{"formula": "Cu2Pt", "sg": "R32", "xc": "r²SCAN+rVV10", "remark": "doubtful: it includes the strain energy of another functional's geometry", "formation energy [eV per atom]": -0.1}
{"formula": "BiSb3Se2Te4", "sg": "R3m, no. 160", "xc": "rev-vdW-DF2", "formation energy [eV per atom]": -0.2}
{"formula": "Tl3AuCo", "sg": "P3m1, no. 156", "xc": "MACE-MPA-0 (machine-learned potential)", "formation energy [eV per atom]": 0.3}
{"formula": "Ti2ScLuO7", "sg": "C2/m, no. 12", "xc": "PBE", "remark": "doubtful: it includes the strain energy of another functional's geometry", "formation energy [eV per atom]": -3.3}
{"formula": "CdPbSe2O6", "sg": "Pm, no. 6", "xc": "PBEsol", "formation energy [eV per atom]": -1.0}
{"formula": "In3BiSe2Te4", "sg": "R3m, no. 160", "xc": "rev-vdW-DF2", "formation energy [eV per atom]": -0.3}
{"formula": "Al2B2N3Sb", "sg": "Pmm2, no. 25", "xc": "PBE+D3", "formation energy [eV per atom]": -0.2}
{"formula": "Al4TeSe2S", "sg": "P3m1, no. 156", "xc": "PET-MAD-S 1.6+D3(BJ) (machine-learned potential)", "formation energy [eV per atom]": -0.7}
{"formula": "TiZrMg2O6", "sg": "P4/mmm, no. 123", "xc": "PBE", "formation energy [eV per atom]": -2.5}
{"formula": "Si3C5", "sg": "P-43m, no. 215", "xc": "PET-OMat-S (machine-learned potential)", "formation energy [eV per atom]": 0.2}
{"formula": "carborundum", "sg": "R3m, no. 160", "xc": "AM05", "formation energy [eV per atom]": 0.4, "observed": "SiC (F-43m): formation enthalpy = -73.1 kJ/mol (give or take 0.033, at 298 K)"}
{"formula": "Zn6S3SeTe2", "sg": "P3m1, no. 156", "xc": "PW91", "remark": "doubtful: it includes the strain energy of another functional's geometry", "formation energy [eV per atom]": -0.6}